{"formula": "MgCd2AsClI2", "sg": "Pm", "xc": "MACE-MPA-0 (machine-learned potential)", "formation enthalpy [eV/atom]": -0.81}
{"formula": "AgBS2", "sg": "#15", "case": "-3% (001) biaxial strain", "xc": "PET-OMat-S+D3(BJ) (machine-learned potential)", "softest optical mode frequency at q = 0 (negative if unstable) [cm^-1]": 47.05}
{"formula": "LaZrBiO6", "sg": "#149", "xc": "HSE06 hybrid DFT", "unit-cell edge length a [Å]": 5.520, "unit cell dimension c [Å]": 5.156, "density ρ [g/cm^3]": 6.531, "average nearest-neighbour interatomic distance [Å]": 2.133}
{"formula": "TiNbIn2", "sg": "#123", "xc": "AM05", "V/N [Å3/atom]": 18.6}
{"formula": "BaSrLa2Ag8", "sg": "Immm", "xc": "r2SCAN meta-GGA", "remark": "without LO-TO splitting", "ω_max(Γ) [cm^-1]": 148}
{"formula": "LaIr2B2N", "sg": "#139", "case": "-0.8% uniaxial strain parallel to [001]", "xc": "DFT (PBEsol)", "electronic DOS in a window of about ±0.2 eV centered on the Fermi energy [states/eV per atom]": 0.180, "strain energy [meV atom⁻¹]": 0.626, "longitudinal stress in uniaxial tension (+) or compression (−) [GPa]": -1.938}
{"formula": "MgHfZnGa", "sg": "Pmmm", "xc": "HSE06 hybrid DFT", "compression modulus [GPa]": 92}
{"formula": "B2 NiAl", "sg": "Pm-3m", "case": "+4.5% shear strain between [001] and [110]", "xc": "optB88-vdW", "remark": "without LO-TO splitting", "ω_max(Γ) [cm^-1]": 313}
{"formula": "Co2NbV", "sg": "#123", "xc": "PET-OMat-S (machine-learned potential)", "highest Γ-point phonon frequency of the simulation cell [cm^-1]": 289.7, "energy of mixing ΔE_mix (reference states: CoV and CoNb, both in space group P4/mmm) [meV atom⁻¹]": 23.34}
{"formula": "CaTiSb2", "sg": "#160", "xc": "LAK", "remark": "doubtful: it includes the strain energy of another functional's geometry", "formation enthalpy [eV/atom]": -0.59}
{"formula": "HfRhPdSn", "sg": "#216", "xc": "HISS", "calculated energy band gap [eV]": 0.00}
{"formula": "zinc-blende GaAs", "sg": "F-43m", "case": "+4.5% shear strain between [001] and [110]", "xc": "bond-order (force field)", "softest optical mode frequency at q = 0 (negative if unstable) [cm^-1]": 304.3}
{"formula": "Rb4MgP2", "sg": "#166", "xc": "r2SCAN meta-GGA", "remark": "without LO-TO splitting", "ω_max(Γ) [cm^-1]": 473}
{"formula": "VMoSe4", "sg": "#187", "xc": "RPA@r2SCAN", "formation enthalpy [eV/atom]": -0.76}
{"formula": "CaYPd4Al2", "sg": "P-6m2", "xc": "DFT (PBEsol)", "V/N [Å3/atom]": 18.6}
{"formula": "AgLaSn", "sg": "#139", "xc": "HSE06 hybrid DFT", "calculated energy band gap [eV]": 0.00}
{"formula": "LiNbTe2", "sg": "#194", "xc": "optB88-vdW", "direction-averaged hole mass m_h (harmonic mean) [m0]": 0.864}
{"formula": "Nb3RuCN2", "sg": "#44", "xc": "HSE06 hybrid DFT", "electronic DOS in a window of about ±0.2 eV centered on the Fermi energy [states/eV per atom]": 0.442}
{"formula": "rubidium tellurite (Rb2TeO3)", "sg": "#150", "case": "in the Cs2TeO3 lattice", "xc": "DFT (PBEsol)", "softest optical mode frequency at q = 0 (negative if unstable) [cm^-1]": 16.19, "direction-averaged optical dielectric constant": 2.657, "mean long-wavelength refractive index": 1.630, "extraordinary minus ordinary refractive index": -0.041}
{"formula": "AgInTe2O8", "sg": "#12", "xc": "HSE06 hybrid DFT", "longest Te–neighbour distance in the first coordination sphere [Å]": 1.822}
{"formula": "KAuC2", "sg": "P4/mmm", "xc": "optPBE-vdW", "formation enthalpy [eV/atom]": 0.04}
{"formula": "ordered Sr0.5Ca0.5O", "sg": "#141", "xc": "vdW-DF-C09", "softest optical mode frequency at q = 0 (negative if unstable) [cm^-1]": 145.5}
{"formula": "Ag2GaBO4", "sg": "#82", "case": "-0.75% (001) biaxial strain", "xc": "DFT (PBEsol)", "V/N [Å3/atom]": 11.1}
{"formula": "SnGe4", "sg": "R3m", "case": "+0.8% uniaxial strain along [0001]", "xc": "r2SCAN meta-GGA", "V/N [Å3/atom]": 25.4}
{"formula": "Zn2PbSiN4", "sg": "#6", "xc": "PET-OMAD-S (machine-learned potential)", "compression modulus [GPa]": 131}
{"formula": "Cu3ScIn2O6", "sg": "#12", "xc": "r2SCAN meta-GGA", "density ρ [g/cm^3]": 5.757, "average nearest-neighbour interatomic distance [Å]": 1.917, "unit-cell edge length a [Å]": 5.694, "b-axis lattice constant [Å]": 9.863, "unit cell dimension c [Å]": 6.068, "β angle of the conventional unit cell [degrees]": 108.2}
{"formula": "Hg2SeS", "sg": "P-4m2", "xc": "HSE06 hybrid DFT", "remark": "doubtful: it includes the strain energy of another functional's geometry", "energy of mixing ΔE_mix (reference states: HgSe and HgS, both in space group F-43m) [meV atom⁻¹]": 9.230}
{"formula": "Co4N", "sg": "Pm-3m", "measured": "Co4N (Pm-3m): ordered moment 1.43 μB (film, for Co, 300 K, XMCD)", "xc": "WC", "electronic DOS in a window of about ±0.2 eV centered on the Fermi energy [states/eV per atom]": 1.358, "spin polarisation near the Fermi level [%]": -79.83, "maximum local spin moment [μB]": 1.912}
{"formula": "PtAl5", "sg": "#164", "xc": "HSE06 hybrid DFT", "electronic DOS in a window of about ±0.2 eV centered on the Fermi energy [states/eV per atom]": 0.283, "VRH shear modulus G [GPa]": 36.77, "modulus of elasticity (Hill average) [GPa]": 98.56, "C11 [GPa]": 133.4, "C12 [GPa]": 74.75, "C13 [GPa]": 86.64}
{"formula": "ordered Ga2Te2.5Se0.5", "sg": "#1", "xc": "HSE06 hybrid DFT", "density ρ [g/cm^3]": 5.287, "average nearest-neighbour interatomic distance [Å]": 2.541, "unit-cell edge length a [Å]": 7.197, "b-axis lattice constant [Å]": 7.228, "unit cell dimension c [Å]": 7.250, "avg. distance from Se to its 2 NNs [Å]": 2.368}
{"formula": "ordered Sc4ZrZn0.5Hg0.5", "sg": "#139", "xc": "MACE-MPA-0 (machine-learned potential)", "V/N [Å3/atom]": 23.2}
{"formula": "YRu2P2", "sg": "#69", "xc": "r2SCAN-L", "calculated energy band gap [eV]": 0.00}